{"formula": "InBNAs", "sg": "No. 160", "case": "under 2 GPa pressure", "xc": "r²SCAN", "atomic volume [Å^3/atom]": 14.8}
{"formula": "Y4GaAlAs6", "sg": "P3m1", "xc": "r²SCAN", "calculated band gap Eg [eV]": 0.79}
{"formula": "Ag3Cu3Sn2", "sg": "No. 25", "case": "(001)-plane biaxial strain: -3%", "xc": "GGA-PBEsol", "remark": "doubtful: the k-mesh, or the interpolation on it, may be too coarse", "density of states within about 0.2 eV of the Fermi energy [states/eV per atom]": 0.270}
{"formula": "half-Heusler lithium zinc phosphide", "case": "+1% [001] uniaxial strain, lateral dimensions fixed", "xc": "GGA-PBEsol", "remark": "without LO-TO splitting", "ω_max(Γ) [1/cm]": 376, "lab value": "unstrained LiZnP (F-43m): highest zone-centre phonon = 363 cm⁻¹ (Raman scattering)"}
{"formula": "M-type lutetium tantalate", "xc": "PET-OMAD-S (machine-learned potential)", "bulk modulus K [GPa]": 138}
{"formula": "NaBa4Sb3O", "sg": "No. 140", "xc": "MACE-MPA-0+D3(BJ) (machine-learned potential)", "bulk modulus K [GPa]": 30}
{"formula": "CaTiMoO6", "sg": "No. 149", "case": "under uniaxial strain of -1% in the [0001] direction", "xc": "GGA-PBE", "energy difference ΔE with respect to the unstrained lattice [meV per atom]": 0.354, "axial stress under uniaxial loading (tensile positive) [GPa]": -0.870}
{"formula": "MnCo2Ge", "sg": "Fm-3m", "xc": "r²SCAN", "remark": "without LO-TO splitting", "ω_max(Γ) [1/cm]": 282}
{"formula": "AgS", "sg": "C2/c", "case": "-0.8% biaxial strain in the (001) plane", "xc": "LDA", "density of states within about 0.2 eV of the Fermi energy [states/eV per atom]": 0.387, "Fermi-surface average of vF [10⁵ m/s]": 5.818, "energy difference ΔE with respect to the unstrained lattice [meV per atom]": 0.499, "mean in-plane stress σ∥ (positive = tensile) [GPa]": -0.489}
{"formula": "Pd2RuNiGe2", "sg": "No. 187", "xc": "MACE-MPA-0 (machine-learned potential)", "atomic volume [Å^3/atom]": 14.1}
{"formula": "AlRuO3", "sg": "Pm-3m", "xc": "GGA-PBE", "remark": "not the ground state", "enthalpy of formation [eV per atom]": -1.09}
{"formula": "PtS2", "sg": "P-3m1", "xc": "PBE+D3(BJ)", "enthalpy of formation [eV per atom]": -0.46, "lab value": "formation enthalpy = -26 kcal/mol (298 K)"}